Calculated properties

compound, space group, case, functional, remark, result, experiment
Ga5BN4P2, P3m1, -, r2SCAN meta-GGA, -, density of states within about 0.4 eV of the Fermi energy 0.041 states/eV per atom, -
Cs2SeBr6, Fm-3m, -2.4% uniaxial strain along [111], DFT (PBEsol), without LO-TO splitting, highest-frequency Γ mode without LO–TO splitting 220 1/cm, -
lanthanum gadolinium sulfide LaGd3S6, P3m1, -, MACE-MPA-0 (machine-learned potential), -, lowest zone-centre optic mode frequency (negative when imaginary) 44.12 1/cm, -
silver aluminum sulfide AgAlS2, P3m1, -, DFT (PBEsol), -, reciprocal of the direction-averaged inverse hole effective mass 0.751 m_0, -
V6Cu2CO, P4/mmm, "+3% biaxial strain in the (001) plane, other dimensions held", DFT (PBE), -, calculated electronic band gap 0.00 eV, -
PtPdS4, -, "sheet, +1.5% biaxial strain in its plane", DFT (PBE), -, E_vac − E_CBM 5.19 eV, -
Sn3Si2Ge5, R3m, -, MACE-MPA-0 (machine-learned potential), -, E_f 0.07 eV/atom, -
CdAl2Te4, I-4, at 4 GPa, r2SCAN meta-GGA, -, CBM effective mass 0.28 m_0, -
SiCO4, C222_1, uniaxial strain ∥ [001]: -3.6%, DFT (PBEsol), -, V/N 9.9 A^3/atom, -
Y2SiGeO7, Cm, "-3% [010] uniaxial strain, lateral dimensions fixed", DFT (PBEsol), doubtful, reciprocal of the direction-averaged inverse hole effective mass 2.597 m_0, -
L21 MnPd2Sb, -, -, PBE+D2, -, net spin moment 1.07 Bohr magnetons per atom, saturation moment per atom = 1.1 μB (powder)
hcp Re, -, -, DFT (PBE), -, lowest zone-centre optic mode frequency (negative when imaginary) 83.65 1/cm, -
KLaZr2O6, Amm2, -, DFT (PBE), -, mass density 5.224 g/cc; average nearest-neighbor distance ⟨d_NN⟩ 2.195 Å; cell parameter a 8.380 Å; b 5.855 Å; lattice parameter c 5.915 Å; average distance from the Zr site to its 6 nearest neighbors 2.101 Å, -
indium gallium antimonide InGa6Sb7, Imm2, uniaxial strain ∥ [010]: +1.5%, MACE-MPA-0 (machine-learned potential), -, energy difference ΔE with respect to the unstrained lattice 1.355 meV per atom; σ_uniaxial (tensile > 0) 0.937 GPa, -
HfZrS2Se2, P3m1, under biaxial strain of +1.2% in the (0001) plane, LDA+SOC, -, "energy difference ΔE with respect to the unstrained lattice 3.125 meV per atom; average in-plane normal stress (+ tensile, − compressive) 1.829 GPa", -
BaSnP2O8, C2/m, -, HSE06 hybrid DFT, -, calculated E_g^dir 5.626 eV, "optical gap = 3.65 eV (UV absorption edge, UV-Vis absorption)"
InGaSSe, -, 2D slab, HSE06 hybrid DFT, doubtful, E_vac − E_CBM 3.97 eV, -
HfZrAs3Se, P4mm, +3% biaxial strain in the (110) plane, DFT (PBE), -, V/N 20.4 A^3/atom, -
InGa2BN4, Cm, under 5 GPa, HSE06@PBE, -, calculated E_g^dir 2.366 eV, -
sodium bismuth sulfide NaBiS2, P4/mmm, -, PET-OMat-S (machine-learned potential), -, V/N 23.3 A^3/atom, -
chromium iron boride CrFe2B3, Amm2, -, DFT (PBEsol), -, density of states within about 0.4 eV of the Fermi energy 0.698 states/eV per atom; spin polarization near the Fermi level -16.67 %; largest atomic spin magnetic moment 1.614 Bohr magnetons, -
rocksalt CdS, Fm-3m, -, PBE+D3(BJ), -, bulk modulus 82 GPa, CdS (P63mc): bulk modulus = 62 GPa
thallium strontium lead iodide Tl2SrPbI6, C2/m, under biaxial strain of -3% in the (001) plane, r2SCAN meta-GGA, -, largest I–ligand distance in the first coordination shell 3.603 Å; relative change in the (001) interplanar spacing 2.661 %, -
HfTi3, Imm2, -2.4% uniaxial strain along [100], DFT (PBEsol), -, calculated electronic band gap 0.00 eV, -
lanthanum gallium oxide LaGaO3, Imma, uniaxial strain ∥ [001]: -1.5%, HSE06 hybrid DFT, -, calculated electronic band gap 4.94 eV, "unstrained LaGaO3 (orthorhombic perovskite, Pnma): band gap = 4.4 eV"
strontium gold silicide SrAuSi3, I4mm, -, PET-MAD-S 1.6 (machine-learned potential), -, V/N 19.4 A^3/atom, -
HfMoPt8 intermetallic, P-1, uniaxial strain ∥ [001]: +1.2%, DFT (PBEsol), -, density of states within about 0.2 eV of the Fermi energy 1.038 states/eV per atom; energy difference ΔE with respect to the unstrained lattice 1.896 meV per atom; σ_uniaxial (tensile > 0) 3.272 GPa, -
In6P4SbAs, C2, +5.4% shear strain between [100] and [010], DFT (PBE), -, energy difference ΔE with respect to the unstrained lattice 8.941 meV per atom; shear stress component 1.906 GPa, -
magnesium zinc oxide MgZn7O8, Pm, under biaxial strain of +1.6% in the (010) plane, PET-OMat-S (machine-learned potential), -, "energy difference ΔE with respect to the unstrained lattice 3.751 meV per atom; average in-plane normal stress (+ tensile, − compressive) 3.059 GPa", -
wurtzite InN, P63mc, -, DFT (PBEsol), -, V/N 15.8 A^3/atom, volume = 15.39 Å³/atom (diffraction)
CsCdAs3O6, R3, -, DFT (PBEsol), without LO-TO splitting, highest-frequency Γ mode without LO–TO splitting 811 1/cm, -
cobalt telluride CoTe2, -, "2D slab, biaxially strained in plane by +1%", AM05, -, density of states within about 0.2 eV of the Fermi energy 0.786 states/eV per atom; energy difference ΔE with respect to the unstrained lattice 1.873 meV per atom; mean in-plane 2D stress (positive = tensile) 0.722 N/m, -